Calculations on iron diboride (space group Pmmn) (pH: 0) with a Pourbaix diagram (r2SCAN, with tabulated energies of ions and oxides) yield an aqueous decomposition free energy ΔG_pbx at 0.34 V and pH 0 of 3.24 eV per atom, a fraction of non-O, non-H atoms dissolved or released as gas at pH 0 and 0.34 V of 100 % and a PBR based on oxygen-containing solid products (pH 0, 0.34 V) of 0.0.